{"formula": "rhombohedral Hf3Si3N8", "sg": "R3", "xc": "revPBE", "remark": "doubtful: it includes the strain energy of another functional's geometry", "formation energy per atom [eV/atom]": -1.13}
{"formula": "trigonal WRe3Se2Te6", "sg": "P3m1", "xc": "rev-vdW-DF2", "magnetic moment [μ_B/atom]": 0.05}
{"formula": "monoclinic ordered Zr0.25Ti0.75O2", "sg": "C2/m", "case": "at 6 gigapascals", "xc": "r2SCANh", "computed E_gap [eV]": 3.26}
{"formula": "Mn2Rh2SbBi3", "sg": "Pm", "xc": "MACE-MPA-0 (machine-learned potential)", "incompressibility [GPa]": 76}
{"formula": "orthorhombic Hf2ZrTiN4", "sg": "Pmm2", "case": "(001)-plane biaxial strain: -1%", "xc": "PET-MAD-S 1.6 (machine-learned potential)", "atomic volume [Å^3/atom]": 11.2}
{"formula": "hexagonal cadmium selenide (CdSe)", "sg": "P63mc", "xc": "PBE", "computed E_gap [eV]": 0.50, "experimental value": "CdSe (phase not stated): band gap = 1.73 eV (bulk macrocrystals)"}
{"formula": "tetragonal LiMg6InO8", "sg": "P4/mmm", "case": "(110)-plane biaxial strain: +0.75%", "xc": "MACE-MPA-0 (machine-learned potential)", "ΔE vs. the undeformed cell [meV per atom]": 1.145, "avg. in-plane stress (+ = tension) [GPa]": 2.392}
{"formula": "InGa2YN4", "sg": "P3m1", "xc": "PBEsol", "elastic constant C13 [GPa]": 94.94, "elastic constant C33 [GPa]": 263.3, "elastic constant C44 [GPa]": 17.46}
{"formula": "TaMo5", "sg": "P2/m", "case": "-1.5% uniaxial strain along [010]", "xc": "SevenNet-l3i5 (machine-learned potential)", "atomic volume [Å^3/atom]": 16.2}
{"formula": "tetragonal Na5Cd2As3", "sg": "I4/mmm", "xc": "PBEsol", "N(E) within ~0.2 eV of E_F [states/eV per atom]": 0.071}
{"formula": "SnO2", "sg": "P6222", "xc": "PET-OMat-S (machine-learned potential)", "atomic volume [Å^3/atom]": 23.1, "experimental value": "SnO2 (P42/mnm): volume = 11.92 Å³/atom (diffraction)"}
{"formula": "BaSb2", "sg": "C2/m", "xc": "LDA", "mean carrier speed at the Fermi energy [10⁵ m/s]": 5.990}
{"formula": "tetragonal NaSc2NbO6", "sg": "P4mm", "xc": "LDA", "atomic volume [Å^3/atom]": 12.5}
{"formula": "monoclinic AuGaAl2Sb4", "sg": "Cm", "xc": "PBE", "N(E) within ~0.2 eV of E_F [states/eV per atom]": 0.413}
{"formula": "rhombohedral SnRuAs2", "sg": "R3m", "case": "at 1 gigapascals", "xc": "PBE", "N(E) within ~0.2 eV of E_F [states/eV per atom]": 0.636, "mean carrier speed at the Fermi energy [10⁵ m/s]": 4.552}
{"formula": "Ba3B2As4", "sg": "P212121", "xc": "HSE06@PBE", "computed E_gap [eV]": 1.93}
{"formula": "tetragonal Cs2SiBrI5", "sg": "I4mm", "xc": "PET-OMAD-S (machine-learned potential)", "lowest zone-centre optic mode frequency (negative when imaginary) [cm-1]": 20.96}
{"formula": "tetragonal GeBiSbS4", "sg": "I-4m2", "xc": "PET-OMat-S (machine-learned potential)", "lowest zone-centre optic mode frequency (negative when imaginary) [cm-1]": -190.3}
{"formula": "hcp cobalt", "sg": "P63/mmc", "xc": "PET-OMat-S (machine-learned potential)", "arithmetic mean of the Voigt and Reuss shear moduli [GPa]": 93.18, "Young's modulus E in the Hill approximation [GPa]": 231.8, "elastic constant C11 [GPa]": 285.4, "elastic constant C12 [GPa]": 101.0, "elastic constant C13 [GPa]": 65.57, "elastic constant C33 [GPa]": 320.6, "experimental value": "shear modulus = 75 GPa, Young's modulus = 210 GPa (α (hcp)), C11 = 306.28 GPa (α (hcp), single crystal, 298 K, adiabatic), C12 = 165 GPa (single crystal, 300 K), C13 = 102.7 GPa (hexagonal, single crystal, adiabatic), C33 = 358.1 GPa (hcp, single crystal, 298 K, adiabatic)"}
{"formula": "GaAl2Sb3", "sg": "P3m1", "case": "at 1 GPa", "xc": "PBEsol", "atomic volume [Å^3/atom]": 28.6}
{"formula": "monoclinic Zr2TaCo3", "sg": "Cm", "xc": "PBEsol", "magnetic moment [μ_B/atom]": 0.16}
{"formula": "trigonal Pb3SSeTe", "sg": "P3m1", "xc": "SevenNet-l3i5 (machine-learned potential)", "elastic constant C44 [GPa]": 32.95, "VRH Poisson's ratio": 0.290, "longitudinal wave velocity of the polycrystalline aggregate [km/s]": 3.061, "polycrystalline transverse sound velocity [km/s]": 1.665, "Θ_D (elastic) [K]": 176.6}
{"formula": "CdMg5Sb4", "sg": "P-42m", "xc": "SevenNet-0 (machine-learned potential)", "formation energy per atom [eV/atom]": -0.23}
{"formula": "MgCdTe2", "sg": "P3m1", "case": "-0.75% biaxial strain in the (0001) plane", "xc": "PBEsol", "remark": "without LO-TO splitting", "highest phonon wavenumber at q = 0 (without LO–TO splitting) [cm-1]": 249}